Cu2NCl in #5 by PBE+D4 → E_f 0.24 eV per atom
Mg2Br3I in #156, pressure: 3 GPa by vdW-DF-cx → volume per atom 26.0 Å3/atom
MgCdTe2 in #160 by optB88-vdW → volume per atom 34.9 Å3/atom
MgInAlO4 in #74 by DFT-PBE (remark: doubtful: it includes the strain energy of another functional's geometry) → E_f -2.34 eV per atom
SiO2 in P6222, +1.5% biaxial strain in the (10-10) plane by DFT-PBE → electron effective mass 2.76 mₑ; vs experiment: SiO2 (amorphous): electron mass 0.5 m_e (film, tunnelling effective mass, thermally grown thin oxide, Fowler-Nordheim tunnelling)
VNi5Cd2C2 in #127 by DFT-PBE → a-axis lattice constant 9.341 Å, length of lattice vector c 2.705 Å
CoNiSi4 in #166, -0.5% equibiaxial strain in (10-10) by SevenNet-l3i5 (machine-learned potential) → E_strain 0.390 meV atom⁻¹, average in-plane stress (tensile positive) -0.932 GPa
Cs2Pb2Cl3Br3 in #8 by GLLB-SC → theoretical minimum vertical band gap 2.850 eV; vs experiment: CsPbBr1.5Cl1.5 (alloy, Pnma): band gap 2.72 eV
MgSiN2 (magnesium silicon nitride) in #160 by SCAN → theoretical Eg 2.11 eV; vs experiment: MgSiN2 (Pna21): band gap 5.6 eV (X-ray emission and absorption)
chalcopyrite copper aluminum diselenide by DFT-HSE06 → theoretical minimum vertical band gap 2.114 eV; vs experiment: band gap 2.7 eV
Ga2AlN3 in Cm, +1.5% biaxial strain in the (001) plane, other dimensions held by DFT-PBE → E_strain 6.411 meV atom⁻¹, average in-plane stress (tensile positive) 6.000 GPa
LaNiCoGe2 in I-4m2 by DFT-PBEsol → DOS near EF (about ±0.2 eV) 0.748 states/eV per atom, spin polarization near EF -10.68 %, maximum atom-resolved spin moment 0.895 μB
HfVAsP in #44 by optB88-vdW → magnetic moment 0.17 μ_B/atom
NiSO3 in #62 by PBE+U → E_f -1.47 eV per atom
Sr2ScNbO6 in #123 by optB86b-vdW → theoretical minimum vertical band gap 0.848 eV
FePt3 in #123, pressure: 1.5 GPa by PW91 → magnetic moment 0.00 μ_B/atom; vs experiment: FePt3 (disordered, Fm-3m) at ambient pressure: saturation moment per atom 1 μB (disordered by plastic deformation, 24.9 at.% Fe)
LaCrIr in #4 by DFT-PBE → magnetic moment 0.00 μ_B/atom
CaPbF4 in #166, -2% equibiaxial strain in (0001) by DFT-PBEsol → min. optical phonon freq. at Γ (imag. as negative) 89.84 cm-1, average electronic part of the relative permittivity 2.918, polarization-averaged long-wavelength refractive index 1.708, Δn (ne − no) -0.018
GeSi2N4 in #160, pressure: 16 GPa by DFT-r2SCAN → theoretical minimum vertical band gap 3.469 eV
Ga2AsSb in #115 by DFT-PBE → a-axis lattice constant 5.303 Å, length of lattice vector c 3.102 Å, mass per unit volume 6.397 g/cc, mean nearest-neighbour distance 2.739 Å, minimum distance from Sb to its nearest neighbors 2.841 Å, longest Sb bond length in the first coordination shell 3.372 Å
IrP2 (iridium diphosphide) in #14 by DFT-PBEsol → volume per atom 15.1 Å3/atom
In7AlP7As in Pm, +1.5% biaxial strain in the (001) plane, other dimensions held by DFT-r2SCAN → electron effective mass 0.07 mₑ
Mo4SSe7 in #8, +1.6% equibiaxial strain in (100) by GFN1-xTB (tight binding) → volume per atom 20.5 Å3/atom
4H-SiC in P63mc, +4.5% biaxial strain in the (0001) plane by HSE06@PBE → theoretical minimum vertical band gap 4.071 eV; vs experiment: unstrained SiC (3C, F-43m): smallest direct gap 6.0 eV (298 K)
1T-platinum diselenide in #164, pressure: 1 GPa by DFT-PBE → DOS near EF (about ±0.2 eV) 0.244 states/eV per atom
GaAlP2 in P3m1, +1% uniaxial strain along [0001] by GLLB-SC → directional harmonic mean hole mass ⟨1/mh*⟩⁻¹ 0.358 mₑ
Sn4GeSiO8 in #156 by DFT-PBE → volume per atom 16.7 Å3/atom
Ga2SeS in #186 by revPBE+D3 → directional harmonic mean hole mass ⟨1/mh*⟩⁻¹ 0.317 mₑ
NaBiTi2O6 (sodium bismuth titanate) in #123 by MACE-MPA-0 (machine-learned potential) → volume per atom 11.9 Å3/atom
Li4TaCo3O8 in #166 by DFT-PBE → maximum atom-resolved spin moment 2.704 μB
Cs2BrI in #123 by DFT-PBE → volume per atom 46.4 Å3/atom
Ti2VMoN4 in #8, +1.2% equibiaxial strain in (010) by GFN1-xTB (tight binding) → volume per atom 8.6 Å3/atom